Hf7TaC6N2 (Cm), neutral Ta on the Hf site (site 6 of 7), 48-atom host supercell, chemical potentials taken from the elemental phases; PET-OMAD-S (machine-learned potential); defect formation energy: 0.54 eV
Fe5Co (P-3m1), Zn substituting for Fe (site 2 of 5), 2.5% Zn; r2SCAN; spin polarisation near the Fermi level: -73.85 %; net spin moment of the cell: 122.8 μB; largest spin moment on one atom: 2.900 μB
SnGeS2Se2 (P222); rVV10; mean electron mass: 0.52 electron masses
BaRhPtIn2 (P4/nmm), neutral Ba vacancy, supercell size: 30 atoms; HSE06; density of states within about 0.4 eV of the Fermi level: 0.389 states/eV per atom
tetragonal SrTiO3 (I4/mcm); SevenNet-0 (machine-learned potential); energy of formation: -3.18 eV per atom [experimental value: SrTiO3 (Pm-3m): formation enthalpy = -1671 kJ/mol, or -3.463 eV/atom (298 K, Kubaschewski's thermochemical tables)]
UFeSi(010) surface (Pnma), film 5.8 angstroms in thickness; SOGGA; work function: 3.99 eV
La3Al4Sn2 (C2/m); PBEsol; density of states within about 0.4 eV of the Fermi level: 0.409 states/eV per atom
SrCa2Ga2 (P4/mbm), neutral Ca on the Sr site, 30-atom host supercell, chemical potentials taken from the elemental phases; HSE06 (remark: doubtful: it includes the strain energy of another functional's geometry); defect formation energy: -0.24 eV
Ti3Ta3Ge4 (C2), neutral Ge-on-Ta antisite (6-fold site), 30-atom cell; r2SCAN; density of states within about 0.4 eV of the Fermi level: 0.439 states/eV per atom
HfSn2GeO8 (P-4m2); HSE06; lattice constant a: 3.900 Å; lattice constant c: 10.15 Å
Ga6AlAsSb6 (R3m), neutral Sb vacancy (site 1 of 6), 42-atom cell; PBEsol; mean outward shift of the defect site's first shell of neighbours: -0.548 Å; largest shift of a host atom: 0.916 Å
SrS2O6 (R3), two-dimensional crystal, 4-layer stack; rVV10 (remark: doubtful); ionization potential: 7.98 eV
IrCuAl2(110) surface (Cmme), film 4.3 angstroms in thickness; r2SCAN; surface energy: 1.76 J/m²
Pt2Ag, (11-20) thin film, thickness ≈ 12 Å, indexed as {110} in the underlying cubic cell, Au substituted for the outermost Ag; optPBE-vdW; calculated band gap: 0.00 eV
AgCd2TlS4 (I-42m); DD-PBE0 (remark: doubtful); calculated widest gap near the Fermi level: 1.010 eV
RbSnCl3 (P21/m); LDA; energy of formation: -1.69 eV per atom
CaSc4Ga5 (P4/mmm), (110) surface, 9.5 Å film; HSE06; work function: 3.68 eV
orthorhombic GeS (Pnma), Si substituting for S, 6.25% Si; HISS (remark: doubtful); calculated widest gap near the Fermi level: 0.744 eV [experimental value: undoped GeS (Pnma): band gap = 1.65 eV]
RuPtAl4 (R-3m); r2SCAN; volume: 16.9 Å³ per atom
V2Ru2Ga (Cmcm), (010) surface, 10.6 Å film; r2SCAN+SOC; density of states within about 0.2 eV of the Fermi level: 0.950 states/eV per atom
Co2ZrSi2 (I4/mmm), substitutional In impurity at the Si site, site fraction 1/10; PBEsol; density of states within about 0.4 eV of the Fermi level: 0.613 states/eV per atom
Mg2Cd2ZnS5(100) surface (Imm2), film 8.0 angstroms in thickness; HSE06; surface energy: 0.48 J/m²
Rb3KZn2Ge2 (Pm), substitutional Ba impurity at the Rb site (site 3 of 3), site fraction 1/12; r2SCAN+rVV10 (remark: doubtful); net spin moment of the cell: 0.000 μB; largest spin moment on one atom: 0.000 μB
CoNiW2P4 (P-3m1), neutral Ni vacancy, 32-atom host supercell, chemical potentials taken from the elemental phases; r2SCAN; defect formation energy: 1.20 eV